Calculated properties

formula & space group & case & method & remark & highest optical phonon frequency at Γ [cm^-1] & observed \\
\hline
MgSnO2 & I4mm & +1% biaxial strain in the (100) plane, other dimensions held & PET-OMat-S+D3(BJ) (machine-learned potential) & without LO-TO splitting & 556 & - \\
Ba$_4$PPt & P2/m & +0.5% biaxial strain in the (010) plane & MACE-MPA-0 (machine-learned potential) & without LO-TO splitting & 186 & - \\
CoFe$_2$Mn & R-3m & - & MACE-MPA-0 (machine-learned potential) & without LO-TO splitting & 215 & - \\
CdNbNi2 & P4/mmm & on the lattice of CdNbPt2 & BEEF-vdW & without LO-TO splitting & 194 & - \\
N$_6$Ti$_2$VZr$_3$ & P-3m1 & - & PET-OMat-S (machine-learned potential) & without LO-TO splitting & 547 & - \\
BeMg4SSe4 & R3m & - & HSE06 & without LO-TO splitting & 536 & - \\
Al$_2$Fe$_3$Si & P4/mmm & - & SevenNet-0 (machine-learned potential) & without LO-TO splitting & 300 & - \\
MgPb$_2$Te$_4$Zn & R3m & - & MACE-MPA-0 (machine-learned potential) & without LO-TO splitting & 238 & - \\
Fe3Ge & Fm-3m & +3% biaxial strain in the (110) plane, other dimensions held & r2SCAN & without LO-TO splitting & 270 & - \\
CuNiRhTi & Pmmm & on the lattice of HfRhNiCu & PBEsol & without LO-TO splitting & 221 & - \\
HgTe$_3$Zn$_2$ & P3m1 & +2.4% shear strain between [1-100] and [11-20] & PBEsol & without LO-TO splitting & 185 & - \\
In4AuSb5 & Imm2 & - & PET-OMAD-S (machine-learned potential) & without LO-TO splitting & 173 & - \\
Cd$_3$HgSe$_2$Te$_2$ & P3m1 & - & PET-OMat-S (machine-learned potential) & without LO-TO splitting & 174 & - \\
AuIrPtZr & Pmmm & - & PBEsol & without LO-TO splitting & 190 & - \\
Cd2STe & P3m1 & - & PET-OMAD-S (machine-learned potential) & without LO-TO splitting & 256 & - \\
Al$_4$CuRu$_3$ & P4/mmm & - & PET-OMAD-S (machine-learned potential) & without LO-TO splitting & 362 & - \\
AlBInSb$_3$ & Pmn2$_1$ & - & PBEsol & without LO-TO splitting & 526 & - \\
NaBiHf2O6 & Imm2 & - & MACE-MPA-0 (machine-learned potential) & without LO-TO splitting & 755 & - \\
BePbZn2S4 & I-42m & on the lattice of BeHgZn2S4 & HSE06 & without LO-TO splitting & 581 & - \\
In$_2$Rh & Fm-3m & - & r2SCAN & without LO-TO splitting & 164 & - \\
SeTi & P6$_3$/mmc & -1% uniaxial strain along [0001] & r2SCAN & without LO-TO splitting & 270 & - \\
SnS2 & R-3m & - & rVV10 & without LO-TO splitting & 316 & SnS2 (P-3m1): highest zone-centre phonon 339 cm⁻¹ (single crystal, room-temperature far-infrared reflectivity) \\
CuHfSi$_2$ & P4/nmm & +2.4% biaxial strain in the (001) plane, other dimensions held & HSE06 & without LO-TO splitting & 328 & - \\
Ir$_2$Mg$_3$Pd & Cmmm & - & SevenNet-0 (machine-learned potential) & without LO-TO splitting & 289 & - \\